{"formula": "tetragonal Al2GaN3", "sg": "#139", "case": "-2.25% biaxial strain in the (100) plane", "xc": "DFT (PBEsol)", "longitudinal speed of sound in a polycrystal [km/s]": 10.36, "transverse speed of sound in a polycrystal [km/s]": 6.340, "elastic Debye temperature [K]": 1026}
{"formula": "3C-silicon carbide", "case": "-2% uniaxial strain along [110]", "xc": "PET-OMat-S (machine-learned potential)", "volume [Å³/atom]": 10.3, "measured": "unstrained SiC (F-43m): volume 10.35 Å³/atom (diffraction)"}
{"formula": "rhombohedral KLaO2", "sg": "#166", "xc": "rSCAN", "remark": "doubtful", "hole mass (harmonic mean over directions) [m_e]": 1.564}
{"formula": "rhombohedral GaN4ScY2", "sg": "#166", "xc": "DFT (PBEsol)", "bulk modulus [GPa]": 188}
{"formula": "D022 VAl3", "sg": "I4/mmm", "case": "-0.8% uniaxial strain along [110]", "xc": "MACE-MPA-0 (machine-learned potential)", "volume [Å³/atom]": 14.1}
{"formula": "tetragonal Bi2ClLaO4", "sg": "#123", "xc": "PET-MAD-S 1.6 (machine-learned potential)", "mean lattice thermal conductivity at 300 K [W/(m K)]": 3.919, "lattice thermal conductivity across the c axis at 300 K [W/(m K)]": 5.541, "lattice thermal conductivity along the c axis at 300 K [W/(m K)]": 0.674, "mean lattice thermal conductivity at 300 K with a single isotope of each element [W/(m K)]": 3.928}
{"formula": "PbSb2O6-type calcium metaantimonate", "sg": "#162", "xc": "DFT (PBEsol)", "hole mass (harmonic mean over directions) [m_e]": 3.243}
{"formula": "rhombohedral C2HfSi", "sg": "#160", "case": "+2.4% biaxial strain in the (0001) plane", "xc": "r2SCAN meta-GGA", "lattice constant a [Å]": 3.378, "lattice constant c [Å]": 16.47, "density [g/cm³]": 7.057, "mean distance to the nearest neighbour [Å]": 1.979, "shortest distance from Hf to its first shell of neighbours [Å]": 2.116, "longest distance from Hf to its first shell of neighbours [Å]": 2.200}
{"formula": "Ti2CGe MAX phase", "sg": "P63/mmc", "case": "at 12 GPa", "xc": "vdW-DF-cx", "density of states within about 0.2 eV of the Fermi level [states/eV per atom]": 0.354}
{"formula": "cubic AgMo3", "sg": "#221", "xc": "DFT-LDA", "density of states within about 0.2 eV of the Fermi level [states/eV per atom]": 0.612, "mean Fermi velocity [10⁵ m/s]": 6.289}
{"formula": "tetragonal Mo5Pt2Ti", "sg": "#115", "xc": "r2SCAN meta-GGA", "volume [Å³/atom]": 15.5}
{"formula": "rhombohedral Li5Zn2", "sg": "#166", "xc": "DFT-LDA", "calculated band gap [eV]": 0.00}
{"formula": "tetragonal KLiSe", "sg": "#129", "case": "+1.5% biaxial strain in the (110) plane", "xc": "AM05", "volume [Å³/atom]": 25.0, "measured": "unstrained KLiSe (P4/nmm): volume 24.62 Å³/atom (diffraction)"}
{"formula": "rhombohedral Nb3Ta2", "sg": "#166", "case": "on the lattice of Ta2Mo3", "xc": "DFT (PBEsol)", "resistivity at 300 K [μΩ cm]": 14.4}
{"formula": "trigonal HfN3Ti2", "sg": "#164", "xc": "r2SCAN meta-GGA", "calculated band gap [eV]": 0.00}
{"formula": "Ca2ZnN2", "sg": "I4/mmm", "case": "at 4 GPa", "xc": "DFT (PBEsol)", "change in volume [%]": -4.110}
{"formula": "alpha-lithium gallium oxide", "xc": "DFT (PBEsol)", "bulk modulus [GPa]": 133}
{"formula": "rhombohedral AlInN2", "sg": "#166", "case": "+2.25% shear strain between [1-100] and [0001]", "xc": "DFT (PBEsol)", "remark": "doubtful", "hole mass (harmonic mean over directions) [m_e]": 0.681}
{"formula": "CdHgSe2", "sg": "R3m", "xc": "DFT (PBEsol)", "shear modulus (Hill average) [GPa]": 14.70, "Young's modulus (Hill average) [GPa]": 40.28, "elastic constant C11 [GPa]": 76.93, "elastic constant C12 [GPa]": 42.20, "elastic constant C13 [GPa]": 36.93, "elastic constant C33 [GPa]": 80.54}
{"formula": "tetragonal CaGaN", "sg": "#129", "xc": "r2SCAN+D3(BJ)", "density of states within about 0.2 eV of the Fermi level [states/eV per atom]": 0.138}
{"formula": "orthorhombic AgAl2Cu", "sg": "#25", "xc": "DFT (PBE)", "density of states within about 0.2 eV of the Fermi level [states/eV per atom]": 0.244, "mean Fermi velocity [10⁵ m/s]": 8.582}
{"formula": "LaAl2Ge2", "sg": "P-3m1", "case": "-1% uniaxial strain along [0001]", "xc": "r2SCAN meta-GGA", "resistivity times mean free path, ρλ (along c) [10⁻¹⁶ Ω m²]": 78.92, "energy relative to the unstrained cell [meV/atom]": 0.564, "uniaxial stress, positive in tension [GPa]": -0.961}
{"formula": "zinc-blende GeSi", "sg": "#216", "case": "-2.4% biaxial strain in the (001) plane", "xc": "DFT (PBE)", "volume [Å³/atom]": 21.4}
{"formula": "hexagonal N3Ta2W", "sg": "#189", "xc": "DFT (PBEsol)", "bulk modulus [GPa]": 338}